DFT results

crystal & space group & case & theory & atomic volume [Å^3/atom] & expt. \\
\hline
PtNi & R$\bar{3}$m & under biaxial strain of -1% in the (11$\bar{2}$0) plane & MEAM (force field) & 13.1 & - \\
ordered Mg$_{0.5}$Zn$_{0.5}$S$_{0.5}$Se$_{0.5}$ & R3m & under biaxial strain of -0.8% in the (10$\bar{1}$0) plane & optB86b-vdW+U & 22.5 & - \\
FeNi5Zn2C2 & I4/mmm & - & PET-OMat-S (machine-learned potential) & 10.6 & - \\
ordered Cd$_{0.8}$Zn$_{0.2}$S$_{0.4}$Te$_{0.6}$ & R3m & - & DFT (LDA) & 28.5 & - \\
SrAg2GeSi & Fmm2 & - & r2SCAN+rVV10 & 20.5 & - \\
SrAg$_{2}$Al$_{2}$ & I4/mmm & - & WC & 22.0 & - \\
Pb$_{2}$ZnSeTe$_{2}$ & I$\bar{4}$m2 & - & DFT (LDA) & 35.4 & - \\
Ti$_{2}$Ni & I4/mmm & - & MS-B86bl & 14.6 & Ti2Ni (Fd-3m): volume = 14.94 Å³/atom (diffraction) \\